Simulation summary

We ran GGA-PBEsol on Ca6CBi2 (space group Fm-3m) (temperature: 300) (remark: without scattering by electrons) and found that its lattice thermal conductivity along the most conductive direction at 300 K from the Boltzmann transport equation with PBEsol is 2.36 W m-1 K-1, its orientation-averaged κ$_{ph}$ at 300 K with all elements monoisotopic, from PBEsol Boltzmann transport is 2.38 W m-1 K-1, its a-axis lattice thermal conductivity at 300 K (BTE, PBEsol) is 2.36 W m-1 K-1, its κ$_{ph}$,b (300 K, PBEsol BTE) is 2.36 W m-1 K-1 and its κ$_{L}$ along the c axis at 300 K from the phonon BTE with PBEsol is 2.36 W m-1 K-1.

When Sn3GeTe4 (space group R3m) (temperature: 300) is calculated with GGA-PBEsol, the lattice thermal conductivity along the most conductive direction at 300 K from the Boltzmann transport equation with PBEsol is 1.82 W m-1 K-1, the orientation-averaged κ$_{ph}$ at 300 K with all elements monoisotopic, from PBEsol Boltzmann transport is 1.82 W m-1 K-1, the τ$_{4ph}$⁻¹/τ$_{tot}$⁻¹ of heat-carrying modes (300 K, BTE, PBEsol) is 20.2 %, the phonon mean free path at 50% cumulative lattice thermal conductivity at 300 K (BTE, PBEsol) is 5.2 nm, the a-axis lattice thermal conductivity at 300 K (BTE, PBEsol) is 1.82 W m-1 K-1 and the κ$_{ph}$,b (300 K, PBEsol BTE) is 1.82 W m-1 K-1.

When TlPbTa3O7(TeO3)F2 (space group P212121) (temperature: 300) is calculated with GGA-PBEsol, the lattice thermal conductivity along the most conductive direction at 300 K from the Boltzmann transport equation with PBEsol is 0.73 W m-1 K-1, the orientation-averaged κ$_{ph}$ at 300 K with all elements monoisotopic, from PBEsol Boltzmann transport is 0.68 W m-1 K-1, the τ$_{4ph}$⁻¹/τ$_{tot}$⁻¹ of heat-carrying modes (300 K, BTE, PBEsol) is 12.8 %, the phonon mean free path at 50% cumulative lattice thermal conductivity at 300 K (BTE, PBEsol) is 1.0 nm, the a-axis lattice thermal conductivity at 300 K (BTE, PBEsol) is 0.61 W m-1 K-1 and the κ$_{ph}$,b (300 K, PBEsol BTE) is 0.73 W m-1 K-1.

We ran GGA-PBEsol on gallium(III) arsenide (GaAs) (temperature: 300) and found that its lattice thermal conductivity along the most conductive direction at 300 K from the Boltzmann transport equation with PBEsol is 38.06 W m-1 K-1, its orientation-averaged κ$_{ph}$ at 300 K with all elements monoisotopic, from PBEsol Boltzmann transport is 38.75 W m-1 K-1, its τ$_{4ph}$⁻¹/τ$_{tot}$⁻¹ of heat-carrying modes (300 K, BTE, PBEsol) is 11.6 %, its phonon mean free path at 50% cumulative lattice thermal conductivity at 300 K (BTE, PBEsol) is 246.0 nm, its a-axis lattice thermal conductivity at 300 K (BTE, PBEsol) is 38.06 W m-1 K-1 and its κ$_{ph}$,b (300 K, PBEsol BTE) is 38.06 W m-1 K-1. Experiment gives it a thermal conductivity of 45 W/(m K) (300 K).

We ran GGA-PBEsol on half-Heusler GeNiZr (temperature: 300) and found that its lattice thermal conductivity along the most conductive direction at 300 K from the Boltzmann transport equation with PBEsol is 20.93 W m-1 K-1, its orientation-averaged κ$_{ph}$ at 300 K with all elements monoisotopic, from PBEsol Boltzmann transport is 24.27 W m-1 K-1, its τ$_{4ph}$⁻¹/τ$_{tot}$⁻¹ of heat-carrying modes (300 K, BTE, PBEsol) is 5.1 %, its phonon mean free path at 50% cumulative lattice thermal conductivity at 300 K (BTE, PBEsol) is 46.6 nm, its a-axis lattice thermal conductivity at 300 K (BTE, PBEsol) is 20.93 W m-1 K-1 and its κ$_{ph}$,b (300 K, PBEsol BTE) is 20.93 W m-1 K-1.

When magnesia (MgO) (temperature: 300, grain: 20) is calculated with GGA-PBEsol, the lattice thermal conductivity along the most conductive direction at 300 K from the Boltzmann transport equation with PBEsol is 53.67 W m-1 K-1, the orientation-averaged κ$_{ph}$ at 300 K with all elements monoisotopic, from PBEsol Boltzmann transport is 60.93 W m-1 K-1, the τ$_{4ph}$⁻¹/τ$_{tot}$⁻¹ of heat-carrying modes (300 K, BTE, PBEsol) is 11.6 %, the phonon mean free path at 50% cumulative lattice thermal conductivity at 300 K (BTE, PBEsol) is 38.0 nm, the a-axis lattice thermal conductivity at 300 K (BTE, PBEsol) is 53.67 W m-1 K-1 and the κ$_{ph}$,b (300 K, PBEsol BTE) is 53.67 W m-1 K-1. Experiment gives it a thermal conductivity of 37.7 W/(m K) (298 K).

We ran GGA-PBEsol on tetragonal chalcocite (cuprous sulfide) (temperature: 300) and found that its lattice thermal conductivity along the most conductive direction at 300 K from the Boltzmann transport equation with PBEsol is 1.53 W m-1 K-1, its orientation-averaged κ$_{ph}$ at 300 K with all elements monoisotopic, from PBEsol Boltzmann transport is 1.43 W m-1 K-1, its τ$_{4ph}$⁻¹/τ$_{tot}$⁻¹ of heat-carrying modes (300 K, BTE, PBEsol) is 11.7 %, its phonon mean free path at 50% cumulative lattice thermal conductivity at 300 K (BTE, PBEsol) is 15.8 nm, its a-axis lattice thermal conductivity at 300 K (BTE, PBEsol) is 1.53 W m-1 K-1 and its κ$_{ph}$,b (300 K, PBEsol BTE) is 1.53 W m-1 K-1. Measurements on Cu2S (phase not stated) find a thermal conductivity of 0.00418 W/(cm K) (293.2 K, electrical conductivity 370 S/cm).

When Cd4Se3S (space group P-43m) (temperature: 300) is calculated with GGA-PBEsol, the lattice thermal conductivity along the most conductive direction at 300 K from the Boltzmann transport equation with PBEsol is 6.90 W m-1 K-1, the orientation-averaged κ$_{ph}$ at 300 K with all elements monoisotopic, from PBEsol Boltzmann transport is 7.01 W m-1 K-1, the τ$_{4ph}$⁻¹/τ$_{tot}$⁻¹ of heat-carrying modes (300 K, BTE, PBEsol) is 46.1 %, the phonon mean free path at 50% cumulative lattice thermal conductivity at 300 K (BTE, PBEsol) is 220.0 nm, the a-axis lattice thermal conductivity at 300 K (BTE, PBEsol) is 6.90 W m-1 K-1 and the κ$_{ph}$,b (300 K, PBEsol BTE) is 6.90 W m-1 K-1.

We ran GGA-PBEsol on ReSTe (space group F-43m) (temperature: 300) and found that its lattice thermal conductivity along the most conductive direction at 300 K from the Boltzmann transport equation with PBEsol is 11.36 W m-1 K-1, its orientation-averaged κ$_{ph}$ at 300 K with all elements monoisotopic, from PBEsol Boltzmann transport is 11.60 W m-1 K-1, its τ$_{4ph}$⁻¹/τ$_{tot}$⁻¹ of heat-carrying modes (300 K, BTE, PBEsol) is 2.0 %, its phonon mean free path at 50% cumulative lattice thermal conductivity at 300 K (BTE, PBEsol) is 104.5 nm, its a-axis lattice thermal conductivity at 300 K (BTE, PBEsol) is 11.36 W m-1 K-1 and its κ$_{ph}$,b (300 K, PBEsol BTE) is 11.36 W m-1 K-1.

We ran GGA-PBEsol on chalcopyrite BeP$_{2}$Sn (temperature: 300) and found that its lattice thermal conductivity along the most conductive direction at 300 K from the Boltzmann transport equation with PBEsol is 32.09 W m-1 K-1, its orientation-averaged κ$_{ph}$ at 300 K with all elements monoisotopic, from PBEsol Boltzmann transport is 35.59 W m-1 K-1, its τ$_{4ph}$⁻¹/τ$_{tot}$⁻¹ of heat-carrying modes (300 K, BTE, PBEsol) is 7.1 %, its phonon mean free path at 50% cumulative lattice thermal conductivity at 300 K (BTE, PBEsol) is 431.1 nm, its a-axis lattice thermal conductivity at 300 K (BTE, PBEsol) is 32.09 W m-1 K-1 and its κ$_{ph}$,b (300 K, PBEsol BTE) is 32.09 W m-1 K-1.

When beta-gallia (space group C2/m) (temperature: 300) is calculated with GGA-PBEsol, the lattice thermal conductivity along the most conductive direction at 300 K from the Boltzmann transport equation with PBEsol is 21.22 W m-1 K-1, the orientation-averaged κ$_{ph}$ at 300 K with all elements monoisotopic, from PBEsol Boltzmann transport is 16.54 W m-1 K-1, the τ$_{4ph}$⁻¹/τ$_{tot}$⁻¹ of heat-carrying modes (300 K, BTE, PBEsol) is 5.0 %, the phonon mean free path at 50% cumulative lattice thermal conductivity at 300 K (BTE, PBEsol) is 66.9 nm, the a-axis lattice thermal conductivity at 300 K (BTE, PBEsol) is 12.08 W m-1 K-1 and the κ$_{ph}$,b (300 K, PBEsol BTE) is 21.22 W m-1 K-1. Measurements on it find a thermal conductivity of 21 W/(m K) (β).

When chalcopyrite silver aluminium telluride (temperature: 300) is calculated with GGA-PBEsol, the lattice thermal conductivity along the most conductive direction at 300 K from the Boltzmann transport equation with PBEsol is 2.18 W m-1 K-1, the orientation-averaged κ$_{ph}$ at 300 K with all elements monoisotopic, from PBEsol Boltzmann transport is 2.14 W m-1 K-1, the τ$_{4ph}$⁻¹/τ$_{tot}$⁻¹ of heat-carrying modes (300 K, BTE, PBEsol) is 26.2 %, the phonon mean free path at 50% cumulative lattice thermal conductivity at 300 K (BTE, PBEsol) is 69.8 nm, the a-axis lattice thermal conductivity at 300 K (BTE, PBEsol) is 2.18 W m-1 K-1 and the κ$_{ph}$,b (300 K, PBEsol BTE) is 2.18 W m-1 K-1.

When phenakite (beryllium silicate) (temperature: 300) is calculated with GGA-PBEsol, the lattice thermal conductivity along the most conductive direction at 300 K from the Boltzmann transport equation with PBEsol is 71.74 W m-1 K-1, the orientation-averaged κ$_{ph}$ at 300 K with all elements monoisotopic, from PBEsol Boltzmann transport is 54.47 W m-1 K-1, the τ$_{4ph}$⁻¹/τ$_{tot}$⁻¹ of heat-carrying modes (300 K, BTE, PBEsol) is 3.2 %, the phonon mean free path at 50% cumulative lattice thermal conductivity at 300 K (BTE, PBEsol) is 162.4 nm, the a-axis lattice thermal conductivity at 300 K (BTE, PBEsol) is 45.20 W m-1 K-1 and the κ$_{ph}$,b (300 K, PBEsol BTE) is 45.20 W m-1 K-1.